Computed values

Formula; Space group; Functional; Atomic volume [Å³ per atom]; measured
Cu3Au-type MgPt3; -; r²SCAN; 15; MgPt3 (P4/mmm): volume = 14.00 Å³/atom (diffraction)
monoclinic YP2O6F; C2/m; r²SCAN; 14; -